Computed values

When Eu4OI6 in P63mc, No. 186 is calculated with r2SCAN+rVV10, the cell volume per atom is 33.4 Å³/atom. In experiments on it, the volume is 34.07 Å³/atom (293 K, diffraction).
We ran r²SCAN on Pt2Co3Fe2 in C2/m, No. 12 and found that its Fe local moment is 3.13 Bohr magnetons and its Pt local moment is 0.34 Bohr magnetons.
When Zr8Hf in P6/mmm, No. 191 is calculated with r²SCAN, the bulk elastic modulus is 100 GPa.
When AgPt2Sc4 in R-3m, No. 166 is calculated with r²SCAN, the bare plasma frequency ωpl is 3.27 eV, the vF,rms is 3.35 ×10⁵ m/s, the λ × ρ0 is 16.6 ×10⁻¹⁶ Ω m², the min. plasma freq. is 3.22 eV, the max. plasma freq. is 3.29 eV and the resistivity scaling figure of merit ρλ for the best axis is 16.2 ×10⁻¹⁶ Ω m².
We ran r²SCAN on NiMgSi in Pnma, No. 62 and found that its real permittivity ε′ at 633 nm is -6.1 and its imaginary permittivity ε″ at 633 nm is 14.
We ran r²SCAN on Pd6MnTi in P4/mmm, No. 123 and found that its elastic stiffness C11 is 221 GPa, its elastic stiffness C12 is 155 GPa, its elastic stiffness C13 is 150 GPa, its elastic stiffness C33 is 222 GPa, its elastic stiffness C44 is 99.0 GPa and its elastic stiffness C66 is 105 GPa.
When ordered Hf0.5Zr1.5C in P-3m1, No. 164 is calculated with r²SCAN, the bare plasma frequency ωpl is 2.79 eV, the vF,rms is 3.12 ×10⁵ m/s, the λ × ρ0 is 21.0 ×10⁻¹⁶ Ω m², the min. plasma freq. is 2.03 eV, the max. plasma freq. is 3.10 eV and the resistivity scaling figure of merit ρλ for the best axis is 18.2 ×10⁻¹⁶ Ω m².
When Sr5As2OS in P4/mmm, No. 123 is calculated with r2SCAN+rVV10, the in-plane (ab) electron effective mass is 0.26 m0 and the effective electron mass in the c direction is 1.0 m0.
We ran r²SCAN on NiPd3Sb2 in Cmc21 and found that its lightness in the CIE L*a*b* color space is 80, its CIELAB a* (+ red, − green) is 2, its b* is 4 and its CIE 1976 a,b chroma is 4.
When GaY3Si in Cmmm, No. 65 is calculated with r²SCAN, the n(Si 3p) per atom summed over filled states is 3.1 and the occupied Si 3p band center relative to the Fermi level is -2.57 eV.
When SrIrF6 in R-3 is calculated with r²SCAN, the bandgap pressure coefficient αP is -15.8 meV/GPa, the calculated V(dE_g/dV) is 0.20 eV, the calculated derivative of the smallest direct gap with respect to ln V is 0.26 eV, the logarithmic volume derivative of the magnetic moment is 0.01 and the bulk modulus of elasticity is 12.7 GPa.
When Au2PdLa8 in C2/m, No. 12 is calculated with r²SCAN, the Fermi-level DOS including spin-orbit effects is 0.85 per eV per atom.